First-principles data

compound, symmetry, case, functional, remark, result, lab value
rhombohedral TlYSeTe, #160, -, LDA, -, calculated widest gap near the Fermi level 0.772 eV; calculated gap between filled and empty levels 0.772 eV, -
tetragonal ordered Sc0.5In0.5N, #115, "substitutional C impurity at the N site, substitution level 1/16", DD-r2SCANH, -, calculated widest gap near the Fermi level 2.041 eV; calculated gap between filled and empty levels 2.041 eV; net spin moment of the cell 1 μB; largest spin moment on one atom 0.620 μB, -
monoclinic Ag2GeSeTe2, #8, "substitutional Sb impurity at the Te site, substitution level 1/12", HSE06, -, calculated widest gap near the Fermi level 0.301 eV; calculated gap between filled and empty levels 0.000 eV, -
rhombohedral LaNaSe2, #166, "neutral La vacancy, 52 atoms/cell", PBEsol, -, calculated widest gap near the Fermi level 2.013 eV; calculated gap between filled and empty levels 0.000 eV, -
Zr2Sn3S5Se5, P3m1, -, HSE06+D3(BJ), -, calculated widest gap near the Fermi level 1.102 eV; calculated gap between filled and empty levels 1.102 eV, -
ilmenite-type MgGeO3, #148, "substitutional S impurity at the O site, 16.7% S doping", PBEsol, -, calculated widest gap near the Fermi level 2.922 eV; calculated gap between filled and empty levels 2.922 eV, "undoped MgGeO3 (Pbca): optical gap 5.68 eV (polycrystal, 295 K, diffuse reflectance)"
monoclinic Y4N2S2Se, #12, "neutral Se antisite on the S site, 27 atoms/cell", RS-DDH, -, calculated widest gap near the Fermi level 2.472 eV; calculated gap between filled and empty levels 2.472 eV, -
stannite CdCu2GeSe4, -, -, TPSSh, doubtful, calculated widest gap near the Fermi level 0.542 eV, "band gap 1.29 eV (α, stannite type)"